DFT results

AgHgBr3 (Cm) / r2SCAN+rVV10 / shear modulus: 7 GPa / Young's modulus: 18 GPa
quicksilver (Hg) (P6/mmm, No. 191) / r2SCAN meta-GGA / volume: 27 Å³ per atom [experimental value: Hg (P21/c): volume = 45.13 Å³/atom (diffraction)]
LaIrIn5 (P4/mmm) / r2SCAN meta-GGA / shear modulus: 42.9 GPa / Young's modulus: 109 GPa
FeO₆RhSr₂ (I4/mmm, No. 139) / r2SCAN meta-GGA / calculated band gap: 0.0 eV
F₄FeLi (Pnc2, No. 30) / r2SCAN+U / largest atomic moment: 4.03 μB / magnetisation: 0.00 T / lead of parallel spins over the best other order: -53 meV per magnetic atom
Co₃F₄O (Imm2, No. 44), double counting: following, kelvin: 600 / PBEsol+DMFT at 600 K / magnetic ions' share of the states at the poorer edge of the gap by DMFT, taken as 0 if there is no gap or a wide band sets it: 0.0 % / mean lasting moment of the Co atoms by DMFT: 2.9 μB
AuBP₂ (P4₂/ncm, No. 138) / r2SCAN meta-GGA / volume: 17 Å³ per atom
27R-carborundum / r2SCAN meta-GGA / density: 3.22 g/cm³ / energy above competing phases: -299 meV/atom / cohesive energy: 6.44 eV/atom [experimental value: density = 3.21 g/cm³ (27R); SiC (phase not stated): cohesive energy = 294.9 kcal/mol, or 6.394 eV per atom]
Co₃Mn (Fm-3m, No. 225) / r2SCAN meta-GGA / largest atomic moment: 3.36 μB / magnetisation: 2.30 T / size of the spin polarisation at Fermi level: 55 % / lead of parallel spins over the best other order: 200 meV per magnetic atom [experimental value: Co0.75Mn0.25 (alloy, Fm-3m): ordered moment = 0.6 μB (for Co, average moment), saturation moment per atom = 0.5 μB (magnetisation)]
CdK₂O₂ (Pbcn, No. 60) / HSE06 hybrid DFT / calculated least direct gap: 2.78 eV
Co2(PO4)F (C2/m) / r2SCAN+U+rVV10 / density: 3.87 g/cm³ / energy above competing phases: 57 meV/atom
IrLaSi₃ (I4mm, No. 107) / DFT (PBE) / density: 7.54 g/cm³ / energy above competing phases: -82 meV/atom / cohesive energy: 5.90 eV/atom / states at Fermi level: 0.33 per eV per atom
manganese(VI) oxide (MnO₃) (P4/mmm, No. 123) / r2SCAN+U / net magnetic moment: 0.0 μB per atom
Be₃IrMn₂ (P6₃/mmc, No. 194) / r2SCAN meta-GGA / volume: 11 Å³ per atom
Mn3GaV2O8 (P1) / r2SCAN meta-GGA / net magnetic moment: 0.3 μB per atom
ReRhRu (Cmcm, No. 63) / r2SCAN meta-GGA / net magnetic moment: 0.0 μB per atom